Calculations on the tin tantalum oxide SnTa2O7 (Pnna) (spin-restricted) with r2SCAN+rVV10 yield a theoretical E_gap of 3.48 eV. Calculations on the sodium manganese arsenide NaMnAs (P4/nmm) with r2SCAN yield a volume of 20.5 Å³/atom. Experimentally, NaMnAs (P4/nmm) has a volume of 20.87 Å³/atom (diffraction). Calculations on the indium gallium sulfide InGaS3 (P61) with G0W0@r2SCAN yield a theoretical smallest vertical QP gap minus fundamental QP gap (G₀W₀ without e–h interaction) of 0.02 eV. Calculations on the indium niobium ruthenium sulfide InNbRuS5 (I41/amd) with r2SCAN+rVV10 (remark: the magnetic order is undecided) yield a largest atom-resolved magnetic moment of 0.28 Bohr magnetons, a magnetization of 0.00 T, an abs(P(E_F)) of 0.00 % and a lowest energy among non-FM spin configurations, referenced to FM of 0.0 meV per magnetic atom. With r2SCAN, we obtain for ZrNbAl intermetallic (I41md) an E_f of -0.36 eV per atom. Calculations on BiSc2O5 (C2/c) with r2SCAN+rVV10 yield a total magnetic moment per atom of 0.00 μB/atom. Calculations on AgFeSiO4 (I-4) with r2SCAN+U yield a total magnetic moment per atom of 0.00 μB/atom. With HSE06, we obtain for monoclinic sodium nickel oxide a theoretical E_gap of 1.97 eV.